Simulation summary

Formula; Space group; Method; Mean atomic volume [Å^3/atom]; measured
CaTi₂Ta₄N₁₀; No. 8; r2SCAN; 12; -
Nb₃Ag; No. 129; r2SCAN; 18; -
Fe₂Au; No. 139; r2SCAN; 14; -
KHf₃TaC₃S₂; No. 160; r2SCAN; 15; -
double perovskite barium nickel tungstate; -; r2SCAN; 13; volume = 13.12 Å³/atom (diffraction)
BaCu₂SnS₄ (copper barium tin sulfide); No. 23; r2SCAN; 24; -
Ni₂₀Pt₄Ge₂₂BAs; No. 1; r2SCAN; 14; -
KLaSiO₄; No. 62; HSE06; 16; -
TlYW₂O₈; No. 15; r²SCAN+rVV10; 13; -
ordered CaGa₁.₇₅Al₀.₂₅O₄; No. 6; r2SCAN; 10; -
LiBa3BiTe2; Cmce; r²SCAN+rVV10; 39; -
WCo2Zn; Fm-3m; r2SCAN; 12; -
CrNbMo₂O₁₀; No. 85; r²SCAN+U; 13; -
λ-cobalt dioxide; -; r2SCAN; 10; CoO2 (Cm): volume = 10.12 Å³/atom (diffraction)
NaHfPd6; P4/mmm; r2SCAN; 16; -
MgTi₄C₂N₃; No. 71; r2SCAN; 10; -
Pd₃Bi₂S₂; No. 199; r2SCAN; 21; -
Ru₇Nb₃O₂₀; No. 11; r2SCAN; 11; -
HfBe4C3; R-3m; r2SCAN; 8; -
Ag2Si2O5; Pbcm; r2SCAN; 15; -
Ti5TaC6; C2/m; r2SCAN; 10; -
Cs₃SiB₁₁H₂; No. 12; r²SCAN+rVV10; 14; -
B4AsP3; Pmn21; r2SCAN; 12; -
TaTe₂I₂; No. 12; optB86b-vdW; 32; -